* Heusler Co2MnSi: DFT-PBEsol mean atomic volume 10.8 Å³ per atom [lab value: volume 11.09 Å³/atom (diffraction)]
* ordered Ca0.75Sr0.25 in P63/mmc: PET-MAD-S 1.6 (machine-learned potential) mean atomic volume 46.5 Å³ per atom
* Ni4HfSrSi4 in C2/m: MACE-MPA-0 (machine-learned potential) mean atomic volume 15.0 Å³ per atom
* L12 MnNi3 in Pm-3m: SevenNet-0 (machine-learned potential) mean atomic volume 11.3 Å³ per atom [lab value: volume 11.60 Å³/atom (diffraction)]
* TaTiSi2 in R-3m: LAK mean atomic volume 17.0 Å³ per atom
* TiSi2NbC4 in P3m1, -1.6% (0001) biaxial strain: DFT-PBEsol mean atomic volume 11.6 Å³ per atom
* ordered Ca0.5Sr0.5HfO3 in Pmm2: DFT-r2SCAN mean atomic volume 13.9 Å³ per atom
* ordered GaAs0.25Sb0.5P0.25 in Pm: DFT-r2SCAN mean atomic volume 25.1 Å³ per atom